Calculations on cubic Co₆Gd₁₂Sn (space group Im3̄) with PBE+U yield a volume of 25 Å³ per atom.
Calculations on monoclinic CHfN₂Zr₂ (space group C2) (ε_[010] = +2.4%, uniaxial) with DFT (PBE) yield a volume of 12 Å³ per atom.
With DFT (PBEsol), we obtain for trigonal CuIn₃Ni (space group P3m1) (ε_[11̄00] = -0.5%, uniaxial) a volume of 18 Å³ per atom.
Calculations on orthorhombic HfS₄Sn (space group Imma) (biaxial ε_∥ = -1.5%, (010) plane) with MACE-MPA-0 (machine-learned potential) yield a volume of 23 Å³ per atom.
Measurements on Ag (Fm-3m) find a volume of 17.06 Å³/atom (diffraction). With rSCAN, we obtain for Ag (space group Fm-3m) a volume of 17 Å³ per atom.
With PET-MAD-S 1.6 (machine-learned potential), we obtain for Nb7Co6 (space group R-3m) (+3% biaxial strain in the (0001) plane) a volume of 15 Å³ per atom.
With MACE-MPA-0 (machine-learned potential), we obtain for trigonal ordered MgPb₂S₂.₅Se₀.₅ (space group P3m1) a volume of 32 Å³ per atom.
Calculations on Ge2SiC2 (space group R3m) with DFT (PBEsol) yield a volume of 13 Å³ per atom.
With rigid-ion Morse (force field), we obtain for orthorhombic ordered Sn₀.₂₅Ge₀.₇₅O₂ (space group Cmmm) a volume of 10 Å³ per atom.
With DFT (PBEsol), we obtain for tetragonal Al₄Ni (space group I4/mmm) a volume of 14 Å³ per atom.
As measured, NbC (Fm-3m) has a volume of 11.16 Å³/atom (diffraction). With MACE-MPA-0 (machine-learned potential), we obtain for rock-salt niobium(IV) carbide a volume of 11 Å³ per atom.
With PET-OMat-S (machine-learned potential), we obtain for Rb4CuPBr3 (space group P-6m2) a volume of 42 Å³ per atom.
Calculations on orthorhombic AuNiSn₈ (space group C222) with DFT (PBEsol) yield a volume of 23 Å³ per atom.
With DFT (PBE), we obtain for trigonal CMo₂N₃Nb₂ (space group P3m1) a volume of 11 Å³ per atom.
With PET-OMAD-S (machine-learned potential), we obtain for trigonal Al₆AsP₅ (space group P3m1) (pressure: 3 GPa) a volume of 20 Å³ per atom.
With DFT (PBE), we obtain for Ge2Sn2SeTe3 (space group P4/mmm) a volume of 29 Å³ per atom.
With rev-vdW-DF2, we obtain for NbMoRu6 (space group P4/mmm) (+3% biaxial strain in the (001) plane) a volume of 15 Å³ per atom.
With DFT (r2SCAN), we obtain for orthorhombic Ag₂AuIn₂ (space group Aea2) (pressure: 8 GPa) a volume of 20 Å³ per atom.
Calculations on hexagonal Lu₂O₉Si₃ (space group P6₃/mcm) with MACE-MPA-0 (machine-learned potential) yield a volume of 13 Å³ per atom.
Calculations on BaSr2Ti3O9 (space group P-3m1) (+1% biaxial strain in the (0001) plane) with rigid-ion Morse (force field) yield a volume of 13 Å³ per atom.
With MACE-MPA-0 (machine-learned potential), we obtain for TiMnFe4 (space group P-6m2) a volume of 12 Å³ per atom.
With MACE-MPA-0+D3(BJ) (machine-learned potential), we obtain for trigonal ordered Ga₀.₅Al₀.₅N (space group P3m1) a volume of 11 Å³ per atom.
In the lab, SiC (P3m1) shows a volume of 10.35 Å³/atom (diffraction). With Tersoff (force field), we obtain for 14H-silicon carbide (space group P3m1) a volume of 10 Å³ per atom.
With DFT (PBEsol), we obtain for monoclinic HfO₈RuTi₂ (space group Pm) (remark: doubtful) a volume of 11 Å³ per atom.
Calculations on orthorhombic AlN₃Sc₂ (space group Immm) (ε_[001] = -0.5%, uniaxial) with PET-MAD-S 1.6 (machine-learned potential) yield a volume of 10 Å³ per atom.
Calculations on rhombohedral Al₂O₆SrTi (space group R32) (pressure: 12 GPa) with DFT (PBEsol) yield a volume of 9 Å³ per atom.
Calculations on Ho2Mn5Rh6Co6 (space group R3m) with DFT (PBE) yield a volume of 14 Å³ per atom.
With PET-MAD-S 1.6 (machine-learned potential), we obtain for trigonal Hf₂N₃Nb (space group P3̄m1) a volume of 11 Å³ per atom.
As measured, MnCr2O4 (Fd-3m) has a volume of 10.72 Å³/atom (diffraction). With rigid-ion Morse (force field), we obtain for cubic manganese chromite (space group Fd3̄m) a volume of 11 Å³ per atom.
With MACE-MPA-0 (machine-learned potential), we obtain for trigonal C₃HfTa₂ (space group P3̄m1) a volume of 12 Å³ per atom.
With DFT (PBEsol), we obtain for trigonal ordered In₀.₅Al₀.₂₅Ga₀.₂₅N (space group P3m1) (ε_[112̄0] = -1.6%, uniaxial) a volume of 13 Å³ per atom.
Calculations on monoclinic NbSi₄Ti₃ (space group Pm) with vdW-DF-cx yield a volume of 15 Å³ per atom.